When the (112) surface of NiRu$_{3}$Ga$_{4}$ (Pmmm) (non-spin-polarized) is calculated with r2SCAN, the surface energy is 1.83 J/m². We ran the RPA on formation and cohesion (on r²SCAN's orbitals) on Cs$_{2}$NaTlF$_{6}$ (Fm-3m) and found that its formation energy by the RPA is -2.64 eV per atom. We ran HSE06 on ordered BeSiAs$_{0.5}$P$_{1.5}$ (C2) and found that its theoretical least direct gap is 1.79 eV. We ran r2SCAN on La$_{3}$BeSi$_{3}$ (Imm2) (remark: the magnetic order is undecided) and found that its largest atomic moment is 0.22 μB, its magnetisation is 0.00 T, its size of the spin polarisation at Fermi level is 0.00 % and its lead of parallel spins over the best other order is -4 meV per magnetic atom. We ran diffusion Monte Carlo on cohesion (with LDA's fixed nodes, against r²SCAN+rVV10) on stibnite Sb2S3 (Pnma) and found that its correction by diffusion Monte Carlo to the cohesive energy is -0.17 eV per atom. We ran r2SCAN on B2 MnNi and found that its largest atomic moment is 3.78 μB, its magnetisation is 2.25 T, its size of the spin polarisation at Fermi level is 39 % and its lead of parallel spins over the best other order is 141 meV per magnetic atom. When the (012) surface of MoCoSi (Pnma) is calculated with r2SCAN, the surface energy is 2.65 J/m². We ran PBEsol+U+V (U and V by linear response) on CuMn$_{2}$(PO$_{4}$)$_{3}$ (P-1) (element: Mn) and found that its largest moment of an atom by PBEsol+U+V is 3.34 μB. We ran r2SCAN on α-AgGaO$_{2}$ (R-3m) and found that its density is 7.27 g/cm³, its energy above competing phases is -63 meV/atom and its cohesive energy is 4.27 eV/atom. We ran r2SCAN on Mn$_{2}$Fe$_{3}$Ga$_{3}$ (Cm) and found that its bulk modulus is 119 GPa. We ran r2SCAN on Hf$_{4}$Ir$_{7}$Si$_{6}$ (Im-3m) and found that its density is 14.32 g/cm³, its energy above competing phases is -13 meV/atom, its cohesive energy is 7.14 eV/atom and its states at Fermi level is 0.20 per eV per atom. When Ca$_{2}$HgSb (Amm2) is calculated with r²SCAN+rVV10, the theoretical band gap is 0.00 eV. We ran HSE06 on LiAlTiO$_{4}$ (Imma) and found that its theoretical least direct gap is 4.34 eV. We ran r2SCAN on Cd3Ga2Te6 (C2) and found that its density is 5.57 g/cm³, its energy above competing phases is 19 meV/atom and its cohesive energy is 2.53 eV/atom. When Sc$_{3}$S (Cmcm) is calculated with r2SCAN, the volume is 20.0 Å³ per atom. When In$_{2}$Te$_{2}$S (R3m) is calculated with r²SCAN+rVV10, the net magnetic moment is 0.00 μB per atom. When Li$_{4}$Mn$_{3}$O$_{8}$ (C2/m) is calculated with r²SCAN+U (remark: the magnetic order is undecided), the largest atomic moment is 2.62 μB, the magnetisation is 0.79 T and the lead of parallel spins over the best other order is 0.0 meV per magnetic atom. When CoRu$_{3}$ (P-6m2) is calculated with r2SCAN, the density is 11.62 g/cm³, the energy above competing phases is 108 meV/atom, the cohesive energy is 5.80 eV/atom and the states at Fermi level is 0.81 per eV per atom. We ran r2SCAN on LiFeAlH$_{6}$ (R3) and found that its volume is 7.2 Å³ per atom. We ran HSE06 on La$_{3}$GaO$_{6}$ (Cmc2$_{1}$) and found that its theoretical least direct gap is 5.62 eV and its theoretical band gap with spin-orbit coupling is 5.47 eV. Experimentally, GaAs (F-43m) has a formation enthalpy of -71 kJ/mol (298 K). We ran r²SCAN+rVV10 on zinc-blende GaAs (F-43m) and found that its formation energy is -0.44 eV per atom. When C$_{6}$H$_{4}$BO$_{2}$Br (C2/c) is calculated with r²SCAN+rVV10, the net magnetic moment is 0.00 μB per atom. When the (11-20) surface of UMg$_{3}$Ni$_{8}$ (R3m) is calculated with r2SCAN, the surface energy is 1.85 J/m². When ordered Ga$_{1.5}$Al$_{0.5}$O$_{3}$ (R-3) is calculated with r2SCAN, the volume is 9.3 Å³ per atom. We ran diffusion Monte Carlo on cohesion (with LDA's fixed nodes) on LiSbTeO6 (P-31c) and found that its cohesive energy by diffusion Monte Carlo is 3.95 eV per atom. In the lab, NaSb (P21/c) shows a formation enthalpy of -66.11 kJ/mol (selected value of Hultgren et al.). When NaSb (P2$_{1}$/c) is calculated with the RPA on formation and cohesion (on r²SCAN's orbitals), the formation energy by the RPA is -0.44 eV per atom and the cohesive energy by the RPA is 2.31 eV per atom. When CaF2 (Fm-3m) is measured, the volume is 13.50 Å³/atom (100 K, diffraction). We ran r²SCAN+rVV10 on α-CaF$_{2}$ and found that its volume is 13.2 Å³ per atom. When MgZn$_{2}$P$_{2}$ (P-3m1) is calculated with AFQMC on cohesion (against r²SCAN), the correction by AFQMC to the cohesive energy is -0.10 eV per atom. We ran HSE06 on Bi$_{3}$VO$_{7}$ (P-1) and found that its theoretical band gap is 3.84 eV. When the (10-1) surface of Pt2V8O15 (C2/c) is calculated with r2SCAN, the surface energy is 0.79 J/m². When YC (C2/m) is calculated with optB86b-vdW, the volume is 17.8 Å³ per atom. We ran r²SCAN+U on CoTe$_{2}$O$_{5}$ (Pnma) and found that its volume is 14.7 Å³ per atom.